DFT results

Crystal; Space group; System; Method; Result; experimental value
triclinic SiO2; P1; uniaxial strain ∥ [100]: +2%, transverse dimensions constant; HSE06; "mean nearest-neighbor separation 1.615 Å; smallest first-neighbour distance of silicon 1.603 Å; longest Si bond length in the first coordination shell 1.637 Å"; -
tetragonal GeBr4; I-42m; under an applied pressure of 6 GPa; r²SCAN+D3(BJ); volume per atom 25.6 Å³ per atom; GeBr4 (P21/c) at ambient pressure: volume 34.68 Å³/atom (93 K, diffraction)
tetragonal cesium indium chloride Cs2InCl5; P4/mmm; ε_[100] = -0.5%, uniaxial; PBEsol; "strain energy 0.053 meV/atom; applied uniaxial stress (σ > 0 for tension) -0.099 GPa"; -
monoclinic molybdenum zirconium vanadium selenide MoZrV2Se8; P2/m; under an applied pressure of 1 GPa; HSE06+D3(BJ); largest atomic spin magnetic moment 1.448 Bohr magnetons; -
tetragonal intermetallic Pd2AuAl; P4/mmm; -; AM05; B0 169 GPa; -
tetragonal intermetallic TaTiAlMo5; I4mm; -; optPBE-vdW; density of states within about 0.2 eV of the Fermi energy 0.938 states/eV per atom; -
Ca2SiS4; P21/m; on the lattice of Sr2SiS4; HSE06; "mean nearest-neighbor separation 2.337 Å; ⟨dNN⟩ (Ca site, 6-fold coordination) 3.023 Å"; -
trigonal intermetallic Fe2Co; P-3m1; (0001) plane strained biaxially by -2.4%; MEAM (force field); volume per atom 11.2 Å³ per atom; -
Cs2AuSb; Cmcm; -; PBEsol; effective mass of electrons 0.49 m₀; -
trigonal hafnium sulfide HfS2; P-3m1; same cell size and shape as HfSe2; r²SCAN+D3(BJ); directionally averaged hole effective mass (harmonic mean) 0.985 m₀; -
orthorhombic intermetallic Ni6Cu2Zn; Fmmm; -; PBEsol; volume per atom 10.8 Å³ per atom; -
tetragonal Eu4Sb2O; I4/mmm; (001) plane strained biaxially by +1.6%; PBEsol; perpendicular strain ε⊥ along the (001) normal -0.897 %; -
GeSn2Se2Te; Fmm2; -; PBEsol; E_f -0.31 eV/atom; -
Sr2AlTaO6; P4/mmm; started as P4/mmm (form 1); SCAN; theoretical min. direct gap 3.435 eV; -
orthorhombic intermetallic PtAg3Cu4; Pmm2; (100) plane strained biaxially by +1.5%; r²SCAN; "a-axis lattice constant 3.768 Å; unit-cell edge length b 4.032 Å; c 7.535 Å; volumetric mass density 11.21 g/cm³; mean nearest-neighbor separation 2.617 Å; smallest first-neighbour distance of platinum 2.601 Å"; -
orthorhombic ZnInPO; Pmc21; ε_[100] = -1.5%, uniaxial; PBEsol; volume per atom 17.6 Å³ per atom; -